- Cu₂NaKTeSe (P3m1, trigonal), 1/1 SL: HSE06 average volume per atom 24.5 Å³ per atom
- PbSnCa₂AsP (Pm, monoclinic), 2/2 SL: PET-OMAD-S (machine-learned potential) bulk modulus K 44 GPa
- Al₆RuFeLa₂ (P4/mmm, tetragonal), 2/2 SL: HSE06 computed band gap E_g 0.00 eV
- Co₂NiFeZr₈ (P422, tetragonal), 1/1 SL: PBEsol average volume per atom 17.7 Å³ per atom
- Ag₄Au₂PtNi (Pc, monoclinic), 2/2 SL: r2SCAN avg. distance from Pt to its 12 NNs 2.818 Å, avg. distance from Ni to its 12 NNs 2.800 Å
- CuO (P42/mmc): MACE-MPA-0 (machine-learned potential) VRH shear modulus G 26.76 GPa, aggregate Young's modulus Y (VRH) 75.20 GPa, c11 175.9 GPa, c12 72.95 GPa, c13 110.2 GPa, c33 321.6 GPa; vs measured: CuO (C2/c): shear modulus 47 GPa (polycrystal, measured elastic data extrapolated to full density), Young's modulus 125 GPa (polycrystal, measured elastic data extrapolated to full density)
- A15 Mo3Ga (Pm-3n): PET-MAD-S 1.6 (machine-learned potential) formation energy from the elements -0.18 eV/atom; vs measured: formation enthalpy -66.4 kJ/mol (powder, high-temperature direct synthesis calorimetry)
- ScIr2Ge (I4/mmm): HSE06 (remark: doubtful: it includes the strain energy of another functional's geometry) formation energy from the elements -0.85 eV/atom
- Nb₂GaScO₈ (P-1, triclinic), 2/2 SL: HSE06 formation energy from the elements -2.87 eV/atom
- LaAsTe (Pnma): HSE06 (remark: doubtful: it includes the strain energy of another functional's geometry) formation energy from the elements -1.47 eV/atom
- RuCo₃Y₂Si₂Ge₂ (Pmm2, orthorhombic), 1/1 SL: PET-OMat-S (machine-learned potential) bulk modulus K 134 GPa
- B2 RhHf: LDA formation energy from the elements -0.84 eV/atom; vs measured: formation enthalpy -192 kJ/mol (give or take 0.023)